Calculated properties

Within r2SCAN meta-GGA, Hf3GeO8 in No. 215 (remark: without LO-TO splitting) is found to have a highest Γ-point phonon frequency of 761 cm^-1.
alpha-cristobalite SiO2 in P41212 was studied in DFT (PBEsol) (remark: without LO-TO splitting), where its highest Γ-point phonon frequency equals 1184 cm^-1. When SiO2 (P41212) is measured, the highest zone-centre phonon is 1196 cm⁻¹ (powder, infrared spectroscopy).
Within SevenNet-l3i5 (machine-learned potential), Ni2Pd in No. 164 (remark: without LO-TO splitting) is found to have a highest Γ-point phonon frequency of 279 cm^-1.
Within DFT-LDA, MgGeN2 in No. 156 (remark: doubtful; without LO-TO splitting) is found to have a highest Γ-point phonon frequency of 836 cm^-1.
Cd4Pb2S3Se3 in P3m1 was studied in PET-OMat-S (machine-learned potential) (remark: without LO-TO splitting), where its highest Γ-point phonon frequency equals 264 cm^-1.
TaGe in No. 216 was studied in DFT (PBEsol) (remark: without LO-TO splitting), where its highest Γ-point phonon frequency equals 244 cm^-1.
Within PW91, SnSrS2 in No. 25 (remark: without LO-TO splitting) is found to have a highest Γ-point phonon frequency of 224 cm^-1.
Within PET-MAD-S 1.6 (machine-learned potential), VNbCN in P-6m2 (remark: without LO-TO splitting) is found to have a highest Γ-point phonon frequency of 704 cm^-1.
Pb2Ge3Si7 in No. 8 was studied in SevenNet-l3i5 (machine-learned potential) (remark: without LO-TO splitting), where its highest Γ-point phonon frequency equals 461 cm^-1.
Within r2SCAN meta-GGA, Y3InN4 in R-3m (remark: without LO-TO splitting) is found to have a highest Γ-point phonon frequency of 582 cm^-1.
Within PET-OMat-S (machine-learned potential), PtPdCo2Ge4 in Pm (remark: without LO-TO splitting) is found to have a highest Γ-point phonon frequency of 276 cm^-1.
Within PET-OMAD-S (machine-learned potential), Sn2Si3Ge5 in No. 160 (remark: without LO-TO splitting) is found to have a highest Γ-point phonon frequency of 377 cm^-1.
Within DFT (PBEsol), rock-salt TaC in Fm-3m (remark: without LO-TO splitting) is found to have a highest Γ-point phonon frequency of 565 cm^-1.
MnFeNi2 in Pmm2 was studied in MACE-MPA-0 (machine-learned potential) (remark: without LO-TO splitting), where its highest Γ-point phonon frequency equals 264 cm^-1.
Within DFT (PBEsol), zinc-blende SiGe (-1% uniaxial deformation along [111]) (remark: without LO-TO splitting) is found to have a highest Γ-point phonon frequency of 415 cm^-1. In the lab, Si0.5Ge0.5 (diamond-type random alloy, Fd-3m) shows a highest zone-centre phonon of 490 cm⁻¹ (film, 300 K, Raman scattering).
Al6Ru4EuLa in No. 191 was studied in MACE-MPA-0 (machine-learned potential) (remark: without LO-TO splitting), where its highest Γ-point phonon frequency equals 328 cm^-1.